DFT results

| compound | space group | case | method | remark | result | experimental value |
|---|---|---|---|---|---|---|
| B2 VFe | - | -1% (001) biaxial strain | revPBE | - | density of states within about 0.2 eV of the Fermi level 1.195 states/eV per atom; mean Fermi velocity 2.990 10⁵ m/s; spin polarisation near the Fermi level 58.41 %; largest spin moment on one atom 1.310 μB; energy relative to the unstrained cell 2.037 meV/atom; mean in-plane stress, positive in tension -2.281 GPa | unstrained VFe (CsCl type, ordered, Pm-3m): ordered moment = 1.14 μB (for Fe, approximate, derived from sublattice moments of 80% ordered sample) |
| WGe3O8 | C2, monoclinic | - | r²SCAN | doubtful | hole mass (harmonic mean over directions) 8.422 m_e | - |
| KEuNi2As2 | P-3m1 | - | PET-OMat-S (machine-learned potential) | - | volume 22 Å³ per atom | - |
| rutile manganous fluoride | - | - | LDA | - | volume 12 Å³ per atom | volume = 13.11 Å³/atom (diffraction) |